{"formula": "rutile germanium(IV) oxide", "case": "+6.75% shear strain between [100] and [001]", "xc": "DFT-PBEsol", "minimum optical phonon frequency ω_min at the Γ point (imaginary modes negative) [cm⁻¹]": 147.0, "⟨ε∞⟩": 4.420, "isotropically averaged refractive index n(λ → ∞)": 2.102, "measured": "unstrained GeO2 (P42/mnm): electronic permittivity = 4.1 (in the basal plane); unstrained GeO2 (tetragonal, rutile, P42/mnm): refractive index = 2.05"}
{"formula": "ZrSe2", "sg": "P21/c", "xc": "DFT-PBEsol", "minimum optical phonon frequency ω_min at the Γ point (imaginary modes negative) [cm⁻¹]": 51.07}
{"formula": "D022-TiGa3", "xc": "DFT-PBEsol", "minimum optical phonon frequency ω_min at the Γ point (imaginary modes negative) [cm⁻¹]": 125.1}
{"formula": "VMoB4", "sg": "P-6m2", "xc": "PET-OMat-S (machine-learned potential)", "minimum optical phonon frequency ω_min at the Γ point (imaginary modes negative) [cm⁻¹]": 132.0}
{"formula": "ScGa3O6", "sg": "R3", "xc": "GFN1-xTB (tight binding)", "minimum optical phonon frequency ω_min at the Γ point (imaginary modes negative) [cm⁻¹]": 111.1}
{"formula": "Fe2CoMn", "sg": "P4/mmm", "xc": "PET-OMat-S (machine-learned potential)", "minimum optical phonon frequency ω_min at the Γ point (imaginary modes negative) [cm⁻¹]": 188.4}
{"formula": "titanium disulphide (TiS2)", "sg": "P-3m1", "case": "+3% biaxial strain in the (0001) plane, other dimensions held", "xc": "PBE+D3(BJ)", "minimum optical phonon frequency ω_min at the Γ point (imaginary modes negative) [cm⁻¹]": 131.7}
{"formula": "SiGe", "sg": "P21/m", "case": "+2.4% biaxial strain in the (001) plane", "xc": "DFT (r2SCAN)", "minimum optical phonon frequency ω_min at the Γ point (imaginary modes negative) [cm⁻¹]": 90.36}
{"formula": "HfTe2", "sg": "P-3m1", "xc": "rev-vdW-DF2", "minimum optical phonon frequency ω_min at the Γ point (imaginary modes negative) [cm⁻¹]": 95.12}
{"formula": "rock-salt calcium monotelluride", "case": "+2% uniaxial strain along [001]", "xc": "DFT (r2SCAN)", "minimum optical phonon frequency ω_min at the Γ point (imaginary modes negative) [cm⁻¹]": 135.2}
{"formula": "ordered Sc0.5Al0.5N", "sg": "C2/m", "case": "-1% uniaxial strain along [001]", "xc": "DFT-PBEsol", "minimum optical phonon frequency ω_min at the Γ point (imaginary modes negative) [cm⁻¹]": 228.2, "⟨ε∞⟩": 8.089}
{"formula": "YGaAlN3", "sg": "P3m1", "xc": "DFT-PBE", "minimum optical phonon frequency ω_min at the Γ point (imaginary modes negative) [cm⁻¹]": 61.94, "⟨ε∞⟩": 8.420}